Calculated properties

## OsGe2 (space group C2/m)
revTPSS results
mean atomic volume: 15 Å³ per atom

## alpha-lithium nitride
rVV10 results
mean atomic volume: 11 Å³ per atom
expt.: volume = 11.36 Å³/atom (diffraction)

## tetragonal gadolinium vanadate (GdVO4) (space group I41/amd, no. 141)
DFT-r2SCAN results
orientation-averaged shear modulus G: 48.7 GPa
aggregate Poisson's ratio: 0.337
single-crystal elastic constant C11: 240 GPa
single-crystal elastic constant C12: 45.3 GPa
single-crystal elastic constant C13: 85.2 GPa
single-crystal elastic constant C44: 46.1 GPa

## cubic strontium germanate (SrGeO3) (space group Pm-3m, no. 221)
AM05 results
orientation-averaged shear modulus G: 125 GPa
orientation-averaged Young's modulus: 304 GPa
aggregate Poisson's ratio: 0.211
single-crystal elastic constant C11: 305 GPa
single-crystal elastic constant C12: 110 GPa
single-crystal elastic constant C13: 110 GPa

## orthorhombic Cs2Sb (space group Pnma, no. 62)
HSE06+D3 results
calculated energy band gap: 1.0 eV

## FeB-type manganese monoboride
RPBE results
spin moment per Mn atom: 1.90 Bohr magnetons

## titanite (calcium titanium silicate) (space group C2/c, no. 15)
BEEF-vdW results
orientation-averaged shear modulus G: 71.0 GPa
orientation-averaged Young's modulus: 178 GPa
aggregate Poisson's ratio: 0.253
single-crystal elastic constant C11: 176 GPa
single-crystal elastic constant C12: 71.2 GPa
single-crystal elastic constant C13: 57.7 GPa

## zircon lutetium orthovanadate
DFT-PBE results
top Γ-point phonon frequency ν_max with the long-range dipole-dipole (LO-TO) correction: 930 cm-1

## RTA (rubidium titanyl arsenate)
DFT-PBEsol results
ε(0): 20

## CsH2PO4 (space group P21/m)
HSE06+D3 results
bulk elastic modulus: 26 GPa

## triclinic NaP2S6Yb (space group P-1, no. 2)
PBE+D3 results
cell parameter a: 6.794 Å
unit cell dimension b: 7.019 Å
cell parameter along the c axis: 9.006 Å
angle between the b and c axes: 87.91 °
β: 87.19 °
unit cell angle ∠(a, b): 89.08 °

## orthorhombic perovskite silver niobate (space group Pbcm, no. 57)
B3LYP results
cell parameter a: 5.662 Å
unit cell dimension b: 5.733 Å
cell parameter along the c axis: 15.668 Å
expt.: a = 5.546, b = 5.603, c = 15.636 Å (292 K, diffraction, on the paper's own axes)

## tetragonal yttrium tetraboride (YB4) (space group P4/mbm, no. 127)
optB86b-vdW results
mean atomic volume: 10 Å³ per atom
expt.: volume = 10.16 Å³/atom (diffraction)

## anatase TiO2 (space group I41/amd)
DFT-PBEsol results
top Γ-point phonon frequency ν_max with the long-range dipole-dipole (LO-TO) correction: 841 cm-1

## MoPt (space group Pmma)
DFT-PBEsol results
formation energy: -0.4 eV/atom

## β-nickel monoaluminide
revPBE+D3 results
single-crystal elastic constant C33: 238 GPa
single-crystal elastic constant C44: 145 GPa
single-crystal elastic constant C66: 145 GPa
expt.: C44 = 112.1 GPa (single crystal)